PtS$_4$Se$_2$Sn$_2$ (C2/m) (+1% (100) biaxial strain) was studied in r2SCAN+D3(BJ), where its atomic volume equals 23 Å³/atom.

Within r²SCAN, Lu$_4$O$_4$S$_3$ (Amm2) is found to have an atomic volume of 16 Å³/atom.

NaLiIn2Te4 (I-4) was studied in r²SCAN, where its atomic volume equals 36 Å³/atom.

Within PET-MAD-S 1.6 (machine-learned potential), AlAs$_4$B$_3$ (R3m) (P = 20 GPa) is found to have an atomic volume of 14 Å³/atom.

Ge$_2$Hg$_2$P$_3$Sb (C2) was studied in LDA, where its atomic volume equals 23 Å³/atom.

Within r²SCAN, Ca2HgO2Cl2 (C2/m) is found to have an atomic volume of 21 Å³/atom.

Within PBE0, CaBeZn2O4 (I-42m) is found to have an atomic volume of 11 Å³/atom.

Within HSE, CNbRuTa (P-6m2) is found to have an atomic volume of 14 Å³/atom.

Within r²SCAN, MgRh2AgB (P4/mmm) is found to have an atomic volume of 14 Å³/atom.

LuTaO4 (Cmc21) was studied in HSE, where its atomic volume equals 13 Å³/atom. Measurements on LuTaO4 (P2/c) find a volume of 11.92 Å³/atom (diffraction).

Within BLYP, AlPd$_2$ (I4/mmm) is found to have an atomic volume of 16 Å³/atom.

RhPd3Zn4 (P4/mmm) was studied in GGA-PBEsol, where its atomic volume equals 14 Å³/atom.

Within GGA-PBEsol, ordered Ti$_4$Zn$_{0.5}$Cd$_{0.5}$ (Cmmm) (remark: doubtful: it relaxed to a cell whose proportions differ from the given one's by over 8%) is found to have an atomic volume of 17 Å³/atom.

Li2BeSiTe4 (I-4) (at 4 GPa) was studied in PET-OMat-S (machine-learned potential), where its atomic volume equals 25 Å³/atom.

Within GGA-PBEsol, Mg2Cd5STe6 (R3m) is found to have an atomic volume of 32 Å³/atom.

Within HSE, α-silver aluminate (+1.6% (10-10) biaxial strain) is found to have an atomic volume of 11 Å³/atom. As measured, unstrained AgAlO2 (P63/mmc) has a volume of 11.09 Å³/atom (diffraction).